Calculated properties

compound & symmetry & system & functional & remark & result & observed \\
\hline
MgZn3Te4 & I-42m & - & r2SCAN meta-GGA & - & calculated electronic band gap 1.98 eV & MgZn3Te4 (alloy, F-43m): band gap 2.4 eV (UV-vis-NIR transmittance) \\
TiV7 & R-3m & - & DFT (PBEsol) & - & mass per unit volume 6.29 g/cm³; energy above the convex hull of competing phases 37 meV/atom; density of states at the Fermi energy 1.56 per eV per atom & - \\
Hf2ZrAs & Cmcm & (112) surface & r2SCAN meta-GGA & - & work function Φ 3.86 eV & - \\
trigonal Sc2Zr3N4 & P-3m1 & interstitial phosphorus & r2SCAN meta-GGA & - & binding energy of a single interstitial P atom 1.61 eV; ΔV_rel(P_i) 14.7 Å^3; change in total magnetic moment of the cell on adding one P atom -3.7 Bohr magnetons & - \\
(001) orthorhombic BiSb3Te6 surface & Pmc21 & - & r²SCAN+rVV10 & from the mean of two unlike faces; the crystal distorts in a learned potential & CBM depth below vacuum (semi-local functional) 4.18 eV; VBM depth below vacuum (semi-local functional) 4.81 eV & - \\
(221) monoclinic Zr8N5 surface & C2/m & - & r2SCAN meta-GGA & - & work function Φ 3.68 eV & - \\
Mg3N2 & Ia-3 & - & r²SCAN+rVV10 & - & K0 121 GPa & - \\
hexagonal SrCu2Ga3 & P6/mmm & - & r2SCAN meta-GGA & - & G 50 GPa; elastic modulus 124 GPa & - \\
BiTaO4 & P-1 & - & r2SCAN meta-GGA & - & K0 104 GPa & - \\
orthorhombic HfGe & Pnma & interstitial oxygen & r2SCAN meta-GGA & - & binding energy of a single interstitial O atom 2.02 eV; ΔV_rel(O_i) 9.5 Å^3; change in total magnetic moment of the cell on adding one O atom 0.00 Bohr magnetons & - \\
ZnGa2GeN4 & Pmn21 & - & HSE06 hybrid DFT & - & calculated Eg (direct) 3.24 eV; mass per unit volume 6.09 g/cm³; energy above the convex hull of competing phases -1 meV/atom & ZnGa2GeN4 (alloy, P63mc): band gap 3.02 eV \\
orthorhombic TiNi6Zn & Cmmm & - & r2SCAN meta-GGA & - & volume 11.3 Å³ per atom & - \\
orthorhombic BaYFe2O5 & Pmma & - & r²SCAN+U & - & volume 13.0 Å³ per atom & volume 12.96 Å³/atom (diffraction) \\
ZnMoN2 & P63mc & - & r2SCAN meta-GGA & - & calculated Eg (direct) 1.47 eV & - \\
Ca3Ir4Ge4 & I-43m & (310) surface & DFT (PBEsol) & perhaps lowered by a distortion & surface energy γ 1.38 J/m2 & - \\
monoclinic Pd5B & P21/c & palladium self-interstitial & r2SCAN meta-GGA & - & ΔV_rel(Pd_i) 22.1 Å^3; change in total magnetic moment of the cell on adding one Pd atom 0.00 Bohr magnetons & - \\
rhombohedral Ga3VO7 & R3m & - & r2SCAN meta-GGA & - & mass per unit volume 4.73 g/cm³; energy above the convex hull of competing phases 22 meV/atom; cohesive energy (E_coh) 5.21 eV atom⁻¹ & - \\
(210) orthorhombic Y3ZnC3 surface & Pmma & - & r²SCAN+D4 & - & work function Φ 2.78 eV & - \\
(001) orthorhombic Ti2Ta3B6 surface & Amm2 & slab: large & the study of adsorption in BEEF-vdW (on RPBE's structures) & - & standard deviation of the oxygen adsorption energy over the BEEF-vdW ensemble 0.20 eV & - \\
(0001) hexagonal TmPt3Ga2 surface & P63/mmc & - & r2SCAN meta-GGA & - & work function Φ 4.71 eV & - \\
orthorhombic ZrSnO4 & Cmmm & - & r2SCAN meta-GGA & - & magnetic moment per atom 0.00 μB per atom & - \\
(001) tetragonal Sc5Bi4Se surface & I4/mmm & - & r2SCAN meta-GGA & on the second side of (001), C next to Sc, O to Bi and Sc & DFT-r2SCAN energy of side-by-side CO2 dissociation products -0.38 eV & - \\
(1110) tetragonal CdBe4Te5 surface & I-4m2 & - & r2SCAN meta-GGA & on (1 1 10), next to Be and Te & activation barrier Ea for dissociative adsorption of H2(g) calculated with the r2SCAN functional 1.073 eV; DFT-r2SCAN energy of side-by-side H2 dissociation products 1.05 eV; ETS for H2 dissociation in r2SCAN 1.07 eV & - \\
tetragonal Zr2SiAsPo2 & P-4m2 & - & r2SCAN meta-GGA & - & K0 36 GPa & - \\
SmCrGeO5 & Pbam & - & r²SCAN+U & 4f moments left out & magnetic moment per atom 0.00 μB per atom & - \\
tetragonal Mg2Ir5B2As & P4/mbm & neutral missing magnesium atom & r2SCAN meta-GGA & - & net moment change per monovacancy (ΔM_vac) 0.00 Bohr magnetons & - \\
BaTh(PO4)2 & C2/c & - & r2SCAN meta-GGA & - & magnetic moment per atom 0.00 μB per atom & - \\
monoclinic Pb7CdTi12O32 & Cm & - & HSE06+D3 & - & magnetic moment per atom 0.00 μB per atom & - \\
monoclinic GeSi2O6 & C2/c & - & r2SCAN meta-GGA & - & volume 14.0 Å³ per atom & - \\
tetragonal LaZn2PN4 & I-42m & - & an estimate of Ce³⁺'s light (PBEsol ΔSCF and a learned potential's force constants, scaled to measurement) & - & predicted energy of the 5d–4f luminescence of Ce³⁺ 2.83 eV & - \\
rhombohedral CdIn4As4Se & R3m & - & r2SCAN meta-GGA & - & formation energy from the elements -0.46 eV atom⁻¹ & - \\
D022 HfAl3 & - & - & r²SCAN+rVV10 & - & formation energy from the elements -0.42 eV atom⁻¹ & - \\